RbScGeBr2Cl4 in C2
functional: DFT (PBEsol)
formation energy: -1.67 eV per atom

MoNb3Ru2 in Amm2, orthorhombic
functional: hybrid DFT (HSE06)
formation energy: -0.11 eV per atom

ordered Ga0.5Al0.5BSb2 in Amm2, orthorhombic
functional: OFR2
formation energy: 0.20 eV per atom

Ge4Nb3TiZr4 in I-42m, tetragonal
functional: DFT (PBEsol)
formation energy: -0.77 eV per atom

As2In3 in P-3m1, trigonal
functional: SOGGA11
formation energy: -0.08 eV per atom

SrO2 in Cmcm
functional: DFT (LDA)
formation energy: -2.26 eV per atom
expt.: SrO2 (I4/mmm): formation enthalpy -153.6 kcal/mol, or -2.22 eV/atom (298 K)

calcium pyrotantalate (Ca2Ta2O7) in P-1, triclinic
functional: DFT (r2SCAN)
formation energy: -3.23 eV per atom

In7P6Sb in R3m, rhombohedral
functional: DFT (PBEsol)
formation energy: -0.16 eV per atom

Al3AsInN3 in P3m1, trigonal
functional: r2SCAN+D4
remark: doubtful: it includes the strain energy of another functional's geometry
formation energy: -0.75 eV per atom

AlCo2Mn in P4/mmm, tetragonal
functional: optB88-vdW
formation energy: -0.34 eV per atom
expt.: AlCo2Mn (alloy, Pm-3m): formation enthalpy -110.4 kJ/mol, or -0.2861 eV/atom (298 K, high-temperature direct synthesis calorimetry)

GaLaNi2 in R-3m, rhombohedral
functional: RPA@r2SCAN
formation energy: -0.47 eV per atom

LaAgMo2O8 in I-4
functional: r2SCAN+rVV10
formation energy: -2.38 eV per atom

AgAlZr2 in Pmmm, orthorhombic
functional: DFT (r2SCAN)
formation energy: -0.25 eV per atom

Ba4LiZn3Ge4 in I-42m
functional: MS2
remark: doubtful: it includes the strain energy of another functional's geometry
formation energy: -0.51 eV per atom

Cs4H4SSe3 in Cm, monoclinic
functional: DFT (r2SCAN)
formation energy: -0.87 eV per atom

Pt5Cu4 in I4/mmm
functional: hybrid DFT (HSE06)
formation energy: -0.14 eV per atom